DFT results

Q: What does HSE06 give for the orthorhombic HfNZr2 (0 1 0) surface (Immm) (t_film = 4.4 Å)?
A: The calculated VBM–CBM gap is 0.00 eV.

Task: estimate the HSE06 result for trigonal Ba3PoSe2 (P-3m1).
Answer: formation energy from the elements -2.12 eV atom⁻¹

Task: estimate the r2SCAN+D4 result for Ga_i^{0} in tetragonal BiGaIn6 (P4/mmm) (32 atoms/cell).
Answer: DOS near E_F (about ±0.4 eV) 0.426 states/eV per atom

Task: estimate the PBEsol result for the monoclinic Ba2MgSr8 (1 0 0) surface (C2/m) (t_film = 8.3 Å).
Answer: surface formation energy 0.41 J/m2

Q: What does rSCAN give for TiV4W (F-43m)?
A: The DOS near E_F (about ±0.4 eV) is 1.382 states/eV per atom.

Task: estimate the BEEF-vdW result for the (11-20) surface of CdHg3Se2Te2 (R3m) (11.2 Å film).
Answer: calculated VBM–CBM gap 0.54 eV

Task: estimate the PBEsol result for Zr_Hf in cubic Co4HfV (F-43m) (1 of 4 replaced).
Answer: DOS near E_F (about ±0.4 eV) 1.621 states/eV per atom, spin polarization P close to the Fermi level -11.44 % and highest spin magnetic moment among all atomic sites 0.430 μB

Q: What does PBEsol give for monoclinic Ba5S6Sn (C2/m)?
A: The arithmetic mean of the Voigt and Reuss shear moduli is 25.30 GPa, the VRH Young's modulus is 64.60 GPa, the Hill-averaged Poisson ratio is 0.277, the v_L (polycrystal) is 4.251 km/s and the polycrystalline shear wave velocity is 2.362 km/s.

Task: estimate the PBEsol+DMFT result for Co_Mn^{0} in tetragonal Al2CoIr2MnTi2 (P-4m2) (32 atoms/cell).
Answer: largest persistent d-electron local moment in the paramagnet 1.339 μB and largest instantaneous d-electron local moment 2.246 μB

Task: estimate the r2SCAN result for Hf_Nb in tetragonal Au2Nb (I4/mmm) (1 of 9 replaced).
Answer: substitution energy -1.03 eV

Task: estimate the r2SCAN+rVV10 result for the (11-20) surface of InSbSnS (R3m) (9.5 Å film).
Answer: calculated VBM–CBM gap 0.94 eV

Q: What does PET-OMat-S (machine-learned potential) give for orthorhombic Ge3La3Pd (Imm2)?
A: The bulk modulus B_0 is 63 GPa.

Q: What does TASK give for Si_Al (7-fold site) in rhombohedral Ag2Al7Mg3 (R-3m) (1 of 28 replaced) (remark: doubtful)?
A: The DOS near E_F (about ±0.4 eV) is 0.277 states/eV per atom.

Task: estimate the PBEsol result for Mo_Si in cubic C2N4Si (Pn-3m) (1 of 8 replaced).
Answer: calculated maximum bandgap in the neighbourhood of the Fermi energy 1.687 eV and calculated HOMO-LUMO gap 0.716 eV

Q: What does LDA give for a neutral Si-on-Sn antisite (next to 4 Si) in Sn2Ge3Si7 (Pm) (24-atom cell, from the pure elements) (remark: doubtful: it includes the strain energy of another functional's geometry)?
A: The defect formation energy is -0.12 eV.

Task: estimate the PBEsol result for B_i^{0} in triclinic Cu6Pt5 (P1) (33 atoms/cell).
Answer: DOS near E_F (about ±0.4 eV) 0.595 states/eV per atom

Task: estimate the mBEEF result for the trigonal CdPb2Se3 (10-10) surface (P-3m1) (t_film = 14.6 Å) (remark: doubtful: it includes the strain energy of another functional's geometry).
Answer: surface formation energy 0.27 J/m2

Task: estimate the r2SCAN result for Al_Ti in rock salt NTi (Fm-3m) (1 of 16 replaced).
Answer: substitution energy 1.49 eV

Q: What does PBEsol give for Sb_Po (site 2 of 2) in hexagonal Cs3PoSe (P-6) (1 of 6 replaced)?
A: The substitution energy is 2.16 eV.

Task: estimate the RS-DDH result for Ge_S (site 1 of 3) in wurtz-stannite AgCd2GaS4 (1 of 16 replaced) (remark: doubtful).
Answer: calculated maximum bandgap in the neighbourhood of the Fermi energy 1.270 eV
When undoped AgCd2GaS4 (Pmn21) is measured, the band gap is 2.28 eV (single crystal, 297 K, optical absorption edge).

Q: What does LDA give for a 2D form of monoclinic PtSe10Sn2V2 (Cm) (thickness 1 layer) (remark: not the ground state; doubtful)?
A: The work function φ is 5.58 eV.

Q: What does PBEsol give for tetragonal GeO4V (I-4)?
A: The calculated maximum bandgap in the neighbourhood of the Fermi energy is 2.780 eV and the calculated HOMO-LUMO gap is 0.000 eV.

Task: estimate the r2SCAN+D3(BJ) result for a 2D form of trigonal Ag2Cl6Hf (P-31m) (thickness 1 layer).
Answer: formation energy from the elements -1.43 eV atom⁻¹

Q: What does PBEsol give for the rhombohedral PPt6Y2 (0001) surface (R-3m) (t_film = 22.7 Å)?
A: The DOS near E_F (about ±0.2 eV) is 0.294 states/eV per atom.

Q: What does PET-MAD-S 1.6 (machine-learned potential) give for the MAX-phase CGaMo2 (10-10) surface (t_film = 10.5 Å)?
A: The surface formation energy is 2.57 J/m2.

Q: What does r2SCAN give for V_Pt^{0} (site 3 of 3) in orthorhombic Ga3La2Pt4Si (C222) (30 atoms/cell)?
A: The DOS near E_F (about ±0.4 eV) is 0.516 states/eV per atom.

Task: estimate the r2SCAN+SOC result for a neutral Ge interstitial in CaPdRuGe2 (I-4m2) (25-atom cell).
Answer: DOS near E_F (about ±0.4 eV) 0.432 states/eV per atom

Q: What does MS1 give for In4GaAlSb6 (C2)?
A: The DOS near E_F (about ±0.4 eV) is 0.398 states/eV per atom.

Q: What does HSE06 give for Ge_Ga (site 2 of 2) in tetragonal Ga3Ti12Zn (P4/mmm) (1 of 6 replaced)?
A: The substitution energy is -0.41 eV.

Q: What does r2SCAN give for Rh_Ni in B2 MnNi (Pm-3m) (1 of 16 replaced)?
A: The lattice parameter a is 2.929 Å, the mean distance between the dopant and its 8 nearest neighbours is 2.571 Å and the relative change in volume per atom is 0.992 %.

Q: What does PBEsol+DMFT give for the (100) surface of LaCo2SiP (I4mm) (3.9 Å film)?
A: The largest persistent d-electron local moment in the paramagnet is 0.204 μB, the largest instantaneous d-electron local moment is 1.386 μB and the mass enhancement m*/m is 1.363.

Task: estimate the r2SCAN+rVV10 result for monoclinic GePdSe3 (C2/m).
Answer: calculated maximum bandgap in the neighbourhood of the Fermi energy 0.960 eV and calculated HOMO-LUMO gap 0.960 eV